Within r2SCAN with HSE06 band edges, a chlorine-for-oxygen substitution (Cl_O) in strontium zinc oxide Sr2ZnO3 in #62 (crystallographic site 4c, frac. coords. [0.02, 0.25, 0.4]) is found to have a transition level above valence band (+1/0) of 4.27 eV and a transition level below conduction band (+1/0) of 0.03 eV.
O vacancy in Ba2InGaO5 in Imma (site 8g at 0.25 0.01 0.25) was studied in HSE (remark: further charges may be stable), where its transition level above valence band (+2/+1) equals 2.01 eV, its transition level below conduction band (+2/+1) equals 0.90 eV, its transition level above valence band (+1/0) equals 2.22 eV and its transition level below conduction band (+1/0) equals 0.68 eV.
Within HSE, a nitrogen-for-oxygen substitution (N_O) in xenotime-type holmium arsenate (remark: 4f levels left out) is found to have a transition level above valence band (+3/+2) of 0.29 eV, a transition level below conduction band (+3/+2) of 5.78 eV, a transition level above valence band (+2/+1) of 1.12 eV, a transition level below conduction band (+2/+1) of 4.95 eV, a transition level above valence band (+1/0) of 1.48 eV and a transition level below conduction band (+1/0) of 4.59 eV.
Within r²SCAN, the barium nickel osmium oxide Ba2NiOsO6 in #225 is found to have a magnetic moment of 0.40 μB/atom. In experiments on Ba2NiOsO6 (P-3m1), the saturation moment per atom is 0.071 μB (powder, 5 K, SQUID isothermal magnetization).
An oxygen-site vacancy (V_O) in Zn2AlO2N in #36 (atomic chemical potentials pinned by the products of host decomposition) was studied in r2SCAN with HSE06 band edges (remark: further charges may be stable), where its formation energy with Fermi level at valence band top (charge +2) equals -1.43 eV, its formation energy with Fermi level at valence band top (charge +1) equals 0.14 eV and its formation energy with Fermi level at valence band top (charge 0) equals 1.63 eV.
Within r²SCAN, the (10-10) facet of intermetallic ErRhSn in #189 (Er termination above Rh) is found to have an outer atoms move out from slab middle (Er) of -0.24 Å.
The (1 0 3) facet of barium tin bismuth oxide Ba7SnBi2O2 in #139 (half a layer of Sn termination above Ba) was studied in r2SCAN+rVV10, where its surface energy equals 0.73 J/m2.
An oxygen-for-chlorine substitution (O_Cl) in ordered MgBr0.5Cl1.5 in #166 was studied in r2SCAN+rVV10 with HSE06 band edges, where its zero phonon line (electron capture at charge 0) equals 4.51 eV, its relaxation energy (electron capture at charge 0) equals 1.25 eV, its mean phonon energy (electron capture at charge 0) equals 38 meV, its lower bound on the Huang Rhys factor (electron capture at charge 0) equals 32.9, its classical barrier to nonradiative capture (electron capture at charge 0) equals 2.14 eV and its emission peak if radiative (electron capture at charge 0) equals 3.26 eV.